Simulation summary

Nb2CaO6 (Pbcn, orthorhombic), -0.75% equibiaxial strain in (001) / DFT-LDA / cell volume per atom: 11.9 Å3/atom; vs measured: unstrained Nb2CaO6 (Pbcn): volume 12.41 Å³/atom (diffraction)
1T-PtSe2 (P-3m1, trigonal), -0.75% equibiaxial strain in (0001) / optB88-vdW (remark: doubtful: it relaxed to a cell whose proportions differ from the given one's by over 8%) / cell volume per atom: 21.9 Å3/atom; vs measured: unstrained PtSe2 (P-3m1): volume 20.18 Å³/atom (diffraction)
AlGa4As5 (I-4, tetragonal) / DFT (PBEsol) / ρ: 4.964 g/cm³ / mean distance to the closest neighbouring atom: 2.454 Å / lattice parameter a: 8.962 Å / cell parameter along the c axis: 5.668 Å / average distance from the As site to its 4 nearest neighbors: 2.454 Å
HNiO2 (C2/m, monoclinic) / r2SCAN+rVV10 (remark: doubtful: it includes the strain energy of another functional's geometry) / enthalpy of formation: -1.10 eV per atom; vs measured: HNiO2 (phase not stated): formation enthalpy -391.2 kJ/mol (298 K)